formula	symmetry	system	theory	remark	result	expt.
AuCuSn2	#58	-	SCAN	-	calculated energy gap 0.00 eV	-
Ta2Nb4CN2	#5	Pb on the Nb site (Pb_Nb) (site 1 of 2), 25% Pb	DFT (PBE)	-	density of states N(E) averaged over approximately E_F ± 0.4 eV 0.473 states/eV per atom	-
Li3Ga2AlO6	C2/m	(100) surface, 4.3 Å film	DFT-LDA	-	electron affinity (EA) 2.99 eV	-
Lu2Si2O7	C2/m	(110) surface, 15.9 Å film	PBE0@PBE	-	calculated energy gap 6.71 eV	bulk Lu2Si2O7 (C2/m): optical gap 7.15 eV (10 K, exciton peak in synchrotron VUV luminescence excitation)
CdZrCSe	P3m1	-	DFT-LDA	doubtful: it includes the strain energy of another functional's geometry	heat of formation 0.14 eV per atom	-
CoFe(11-20) slab	#187	8.6 Å film	SevenNet-0 (machine-learned potential)	-	E_surf 2.66 J/m^2	-
ScGa3O6	#8	-	DFT (PBEsol)	-	lattice constant a 11.14 Å; lattice parameter b 3.053 Å; lattice parameter c 6.467 Å	-
BiSbTe2Se	#160	-	PBE+D3(BJ)	-	V/N 30.6 Å3/atom	-